DFT results

When AuSbS₂ in Pnma is calculated with DFT-LDA, the mean atomic volume is 22.1 Å³ per atom.
We ran PET-OMat-S (machine-learned potential) on TaNi₆In in P6̄m2 and found that its mean atomic volume is 12.6 Å³ per atom.
When Hf₃TiC₂N₂ in P4/mmm is calculated with r2SCAN+SOC, the mean atomic volume is 11.5 Å³ per atom.
When GePb₈C in R3m is calculated with GGA-PBEsol, the mean atomic volume is 34.2 Å³ per atom.
When LiTa₃O₈ in Cm is calculated with SevenNet-0 (machine-learned potential), the mean atomic volume is 13.8 Å³ per atom. Experiment gives LiTa3O8 (C2/c) a volume of 11.41 Å³/atom (diffraction).
We ran PET-OMat-S (machine-learned potential) on Cr₇Ge in Pm3̄ ((001)-plane biaxial strain: +1%) and found that its mean atomic volume is 12.0 Å³ per atom.
We ran AM05 on ilmenite MgTiO₃ (-1.2% [11̄00] uniaxial strain) and found that its mean atomic volume is 10.3 Å³ per atom. Experiment gives unstrained MgTiO3 (R-3) a volume of 10.25 Å³/atom (diffraction).
When Nb₃Mo₃AgAl in R3 is calculated with GGA-PBEsol, the mean atomic volume is 16.2 Å³ per atom.
We ran PET-OMat-S (machine-learned potential) on Ba₄Hg in I4/m and found that its mean atomic volume is 52.6 Å³ per atom.
We ran HSE on ordered PbSe₀.₈Te₀.₂ in C2/m (-0.75% [001] uniaxial strain) and found that its mean atomic volume is 30.3 Å³ per atom.
We ran HSE on full-Heusler Co₂FeAl and found that its mean atomic volume is 11.5 Å³ per atom.
We ran GGA-PBEsol on CaScCu₂Ge₂ in P3̄m1 and found that its mean atomic volume is 17.7 Å³ per atom.
We ran MACE-MPA-0 (machine-learned potential) on Nb₂Ni in P6₃/mmc and found that its mean atomic volume is 15.8 Å³ per atom.
When HfTaGe in I4/mmm is calculated with GAM, the mean atomic volume is 18.2 Å³ per atom.
We ran DFT-LDA on TaGaAl₂ in I4/mmm and found that its mean atomic volume is 15.1 Å³ per atom.
When Cs2BaCl4 in I4/mmm is calculated with HSE, the mean atomic volume is 45.0 Å³ per atom.
We ran r²SCAN on RbAgS in P4/nmm and found that its mean atomic volume is 25.6 Å³ per atom.
We ran GGA-PBEsol on Ir2RhAl3 in Cmmm (-1% biaxial strain in the (001) plane) and found that its mean atomic volume is 13.2 Å³ per atom.
We ran r²SCAN on Y₂CrN in C2/m and found that its mean atomic volume is 20.5 Å³ per atom.
We ran GGA-PBEsol on NbW₃ in P4/mmm and found that its mean atomic volume is 16.1 Å³ per atom.
We ran r²SCAN on ordered Ga₀.₄Al₀.₆N in Imm2 (at 10 GPa) and found that its mean atomic volume is 10.3 Å³ per atom.
When Mg₂Cd₄S₃Se₃ in P3m1 ((0001)-plane biaxial strain: -1%) is calculated with PET-MAD-S 1.6 (machine-learned potential), the mean atomic volume is 25.9 Å³ per atom.
When Bi2AsS2 in C2/m is calculated with DFT-LDA, the mean atomic volume is 24.4 Å³ per atom.
When InGa₃SbAs₃ in Pm is calculated with GGA-PBEsol, the mean atomic volume is 25.4 Å³ per atom.
When InAg₂Sb in Pmmm is calculated with DFT-LDA (remark: doubtful: it relaxed to a cell whose proportions differ from the given one's by over 8%), the mean atomic volume is 21.5 Å³ per atom.
When AgRhS2 in P-3m1 is calculated with GGA-PBEsol, the mean atomic volume is 16.6 Å³ per atom.
We ran PBEsol+D3 on delafossite CuGaO₂ and found that its mean atomic volume is 10.9 Å³ per atom. Measurements on CuGaO2 (R-3m) find a volume of 11.32 Å³/atom (diffraction).
We ran MACE-MPA-0 (machine-learned potential) on KBiS₂ in R3m (at 3 GPa) and found that its mean atomic volume is 26.4 Å³ per atom. Measurements on KBiS2 (R-3m) at ambient pressure find a volume of 27.18 Å³/atom (293 K, diffraction).
We ran PET-OMAD-S (machine-learned potential) on InB₃N₄ in P4̄3m and found that its mean atomic volume is 8.0 Å³ per atom.
We ran DFT-LDA on MgYPdAg in F4̄3m and found that its mean atomic volume is 18.8 Å³ per atom.
When Sn₄Te₂S₃Se₃ in P3m1 is calculated with rVV10, the mean atomic volume is 27.4 Å³ per atom.
When MgAgAs-type LuNiSb is calculated with r²SCAN, the mean atomic volume is 20.1 Å³ per atom. In the lab, it shows a volume of 20.04 Å³/atom (diffraction).